Calculated properties

[r²SCAN+D3(BJ)] Na2RbSbO4 in I-42m, tetragonal, +3% isotropic strain within the (001) plane: V/N = 17.1 Å³ per atom
[rMS-RPBEl] Zn2LaBaGe2 in P-3m1, trigonal, using the BaLaZn2Si2 cell parameters: density of states within about 0.2 eV of the Fermi energy = 0.512 states/eV per atom
[vdW-DF] Cd3MgTe4 in Amm2, orthorhombic: V/N = 37.1 Å³ per atom
[vdW-DF3-opt2] KNO2 in Amm2, orthorhombic: V/N = 15.3 Å³ per atom [experimental value: KNO2 (Cm): volume = 18.41 Å³/atom (diffraction)]
[GGA-PBEsol] PdIrGeSi in Pmn21, orthorhombic: min. optical phonon freq. at Γ (imag. as negative) = 89.62 cm⁻¹, electron-phonon coupling strength λ = 0.378, mean free path le of conduction electrons at 300 K = 6.506 nm
[HSE06 hybrid DFT] Al2ZnMo in I-4m2, tetragonal: E_form = -0.31 eV/atom
[r2SCAN meta-GGA] Pb2Ba in P-3m1, trigonal (remark: without LO-TO splitting): highest phonon wavenumber at q = 0 (without LO–TO splitting) = 106 cm⁻¹
[DFT-LDA] AlTa2ZrC2 in P63/mmc, hexagonal (remark: doubtful: it includes the strain energy of another functional's geometry): E_form = -0.72 eV/atom
[GGA-PBEsol] Si3Ge2Sn in P3m1, trigonal: V/N = 23.1 Å³ per atom
[HSE06 hybrid DFT] NbHfCo4Si4 in Cmmm, orthorhombic, using the Co4HfZrSi4 cell parameters: calculated band gap = 0.00 eV
[r²SCAN+SOC] GaRuSr2 in R3m, rhombohedral: V/N = 33.0 Å³ per atom
[GGA-PBEsol] HgMg2P2 in P3m1, trigonal (remark: without LO-TO splitting): highest phonon wavenumber at q = 0 (without LO–TO splitting) = 300 cm⁻¹
[GGA-PBEsol] Li2RbAsBr6 in R-3, rhombohedral: CBM effective mass = 0.76 mₑ
[r2SCAN meta-GGA] Ga4S4TeSe in Imm2: transverse sound velocity vt of the polycrystalline aggregate = 2.359 km/s, Debye temperature from elastic wave velocities = 263.9 K
[mBJ] MgCu2SiTe4 in I-42m: CBM effective mass = 0.42 mₑ
[PET-MAD-S 1.6 (machine-learned potential)] GeSi3 in P-4m2, at 6 GPa: average lattice thermal conductivity at 300 K = 93.90 W m⁻¹ K⁻¹, lattice thermal conductivity perpendicular to the c axis at 300 K = 99.51 W m⁻¹ K⁻¹, c-axis lattice thermal conductivity at 300 K = 82.69 W m⁻¹ K⁻¹, lattice thermal conductivity (κxx + κyy + κzz)/3 at 300 K with one isotope per element = 105.4 W m⁻¹ K⁻¹ [experimental value: Si0.75Ge0.25 (alloy, amorphous): thermal conductivity = 0.76 W/(m K) (298 K, sputtered film, out-of-plane)]
[r²SCAN-L] Ta2NbPt in P4/mmm: density of states within about 0.2 eV of the Fermi energy = 0.922 states/eV per atom, ⟨vF⟩ = 3.281 10⁵ m/s
[rev-vdW-DF2] CdI2-type HfSe2, shear strain of +3.6% between the [1-100] and [11-20] directions (remark: without LO-TO splitting): highest phonon wavenumber at q = 0 (without LO–TO splitting) = 215 cm⁻¹
[r2SCAN meta-GGA] Ti3Fe2Ni in P4/mmm: length of lattice vector a = 2.947 Å, unit cell dimension c = 8.905 Å, crystal density = 6.740 g cm⁻³, avg. NN distance rNN = 2.550 Å, mean nearest-neighbour (NN) distance of titanium for a coordination number of 8 = 2.559 Å
[rVV10] Hf2Ti2SSe7 in P3m1, +2% biaxial strain in the (0001) plane: V/N = 24.4 Å³ per atom
[RPA@r²SCAN] WAs2 in P-6m2, hexagonal: E_form = -0.03 eV/atom
[Stillinger-Weber (force field)] HgZnCdSe3 in Cc: isotropic shear modulus μ (Hill approximation) = 25.76 GPa, aggregate Young's modulus Y (VRH) = 67.15 GPa, maximum phonon frequency at Γ (simulation cell) = 309.9 cm⁻¹, ΔE_mix vs. Cc HgZn2Se3 and Cc HgCd2Se3 = 3.855 meV/atom, Poisson's ratio (Voigt–Reuss–Hill average) = 0.303, aggregate compressional wave velocity VP = 3.740 km/s
[r²SCAN+D3(BJ)-ATM] Al2PSb in Pmc21, orthorhombic, uniaxial strain ε = +1.2% along [001] (remark: doubtful): mean clamped-ion dielectric constant = 9.006, n_avg (long-wavelength limit, mean over directions) = 3.001
[PET-MAD-S 1.6 (machine-learned potential)] GaY2La in P4/mmm, tetragonal: min. optical phonon freq. at Γ (imag. as negative) = 75.06 cm⁻¹
[GGA-PBEsol] VSe in P63/mmc, hexagonal (remark: not the ground state): V/N = 16.6 Å³ per atom [experimental value: volume = 16.59 Å³/atom (diffraction)]
[r2SCAN meta-GGA] AgSrTeCl in P4/nmm, tetragonal: length of lattice vector a = 4.645 Å, unit cell dimension c = 10.00 Å, crystal density = 5.516 g cm⁻³, avg. NN distance rNN = 2.932 Å
[vdW-DF3-opt1] PbNb2 in I4/mmm, tetragonal: density of states within about 0.2 eV of the Fermi energy = 0.468 states/eV per atom, ⟨vF⟩ = 4.463 10⁵ m/s
[r²SCAN+D3(BJ)-ATM] Nb2C in P-3m1: density of states within about 0.4 eV of the Fermi energy = 0.402 states/eV per atom
[r2SCAN meta-GGA] MgCd5S6 in Cm, -1.2% biaxial strain in the (010) plane: ε(0) = 8.4
[HSE06+D3(BJ)] In2Sb2SeSTe4 in P2/m, monoclinic: E_form = -0.31 eV/atom
[SG4] Ba2BN2I in R-3m: E_form = -1.28 eV/atom
[r2SCAN meta-GGA] ZrTaN2 in P-62m, hexagonal, using the TaNbN2 cell parameters: phonon-induced electrical resistivity parallel to the basal plane at 300 K = 18.39 micro-ohm cm, ρph(300 K) along c = 35.22 micro-ohm cm, electron-phonon coupling strength λ = 0.433, mean free path le of conduction electrons at 300 K = 5.352 nm